First-principles data

InGa4P5 (R3m) was studied in DFT (PBE), where its electron effective mass m* equals 0.09 m_0. CuNbO3 (Cc) was studied in r2SCAN meta-GGA, where its cell volume per atom equals 11 Å3/atom. In the lab, CuNbO3 (C2/m) shows a volume of 13.54 Å³/atom (diffraction). Within DFT-LDA, Ni (I4/mmm) (remark: doubtful) is found to have an average DOS within approximately ±0.2 eV of the Fermi level of 1.422 states/eV per atom and a spin polarisation in the vicinity of the Fermi level of -62.60 %. Sr3SnTi2O9 (P4/mmm) was studied in MACE-MPA-0 (machine-learned potential) (remark: without LO-TO splitting), where its highest-frequency Γ mode without LO–TO splitting equals 751 1/cm. Within DFT (PBE), cubic CdF2 (-2% biaxial strain in the (111) plane) is found to have a cell volume per atom of 14 Å3/atom. When unstrained CdF2 (Fm-3m) is measured, the volume is 13.03 Å³/atom (diffraction). PbGe2SnTe5 (P3m1) was studied in DFT-LDA (remark: doubtful), where its average DOS within approximately ±0.2 eV of the Fermi level equals 0.503 states/eV per atom. CdHgSTe (R3m) was studied in Stillinger-Weber (force field) (remark: without LO-TO splitting), where its highest-frequency Γ mode without LO–TO splitting equals 328 1/cm. MnSnTe3 (R3) was studied in r2SCAN meta-GGA, where its total magnetic moment per atom equals 0.7 Bohr magnetons per atom. YSc2InN4 (Pmm2) (-1% biaxial strain in the (001) plane) was studied in DFT (PBEsol), where its cell parameter a equals 3.237 Å, its b equals 4.581 Å, its c-axis length equals 6.564 Å, its mass density equals 5.965 g/cm3, its mean NN distance equals 2.249 Å and its min. Y–1NN distance equals 2.295 Å. ScTaCl8 (P2) (+6.75% shear strain between [010] and [100]) was studied in PET-MAD-S 1.6+D3(BJ) (machine-learned potential), where its strain-induced change in total energy equals 4.399 meV atom⁻¹ and its shearing stress equals 0.808 GPa. Ti3Se2O4 (C2) (-3% biaxial strain in the (001) plane) was studied in PBE0, where its calculated direct gap E_g,dir equals 3.132 eV. Within DFT-LDA, Na3Pb2 (C2/m) (remark: doubtful) is found to have an average DOS within approximately ±0.2 eV of the Fermi level of 0.304 states/eV per atom.